Task: estimate the r2SCAN result for LiIn2F6 (space group P321).
Answer: mass density 4.662 g cm⁻³, mean nearest-neighbor separation 2.011 Å, lattice constant a 5.485 Å, c lattice constant 4.793 Å and ⟨d⟩ from the In site to its 6 NNs 2.178 Å

Q: What does r2SCAN give for Cs4TlAs3 (space group Pmm2)?
A: The mass density is 4.740 g cm⁻³, the mean nearest-neighbor separation is 3.218 Å, the lattice constant a is 4.421 Å, the b-axis lattice constant is 5.655 Å, the c lattice constant is 13.46 Å and the ⟨d⟩ from the As site to its 2 NNs is 2.619 Å.

Q: What does r2SCAN give for Cs2KAg3O6 (space group C2/m)?
A: The mass density is 5.426 g cm⁻³, the mean nearest-neighbor separation is 2.264 Å, the lattice constant a is 10.01 Å, the b-axis lattice constant is 12.12 Å, the c lattice constant is 8.422 Å and the lattice angle β of the conventional cell is 119.8 degrees.

Q: What does r2SCAN give for SrAuAs (space group P63/mmc)?
A: The mass density is 8.019 g cm⁻³, the mean nearest-neighbor separation is 2.846 Å, the lattice constant a is 4.487 Å, the c lattice constant is 8.538 Å and the ⟨d⟩ from the Au site to its 3 NNs is 2.591 Å.

Q: What does r2SCAN give for YAgTe2 (space group C2/m)?
A: The mass density is 6.021 g cm⁻³, the mean nearest-neighbor separation is 2.881 Å, the lattice constant a is 16.44 Å, the b-axis lattice constant is 4.450 Å, the c lattice constant is 7.660 Å and the lattice angle β of the conventional cell is 117.2 degrees.
Measurements on YAgTe2 (trigonal, CuScS2 type, P3m1) find a density of 6.6 g/cm³ (X-ray).

Q: What does PBEsol give for Hg2SiTe4 (space group Aem2)?
A: The mass density is 7.091 g cm⁻³, the mean nearest-neighbor separation is 2.645 Å, the lattice constant a is 8.536 Å, the b-axis lattice constant is 8.514 Å and the c lattice constant is 12.11 Å.

Task: estimate the PBEsol result for CsErS2 (space group R-3m).
Answer: mass density 5.459 g cm⁻³, mean nearest-neighbor separation 2.901 Å, lattice constant a 4.038 Å, c lattice constant 23.55 Å and ⟨d⟩ from the Er site to its 6 NNs 2.726 Å
In experiments on it, a = 4.039, c = 24.017 Å.

Task: estimate the PBEsol result for LaCuSTe (space group R-3m).
Answer: mass density 6.059 g cm⁻³, mean nearest-neighbor separation 2.699 Å, lattice constant a 4.515 Å, c lattice constant 33.73 Å and ⟨d⟩ from the La site to its 4 NNs 2.794 Å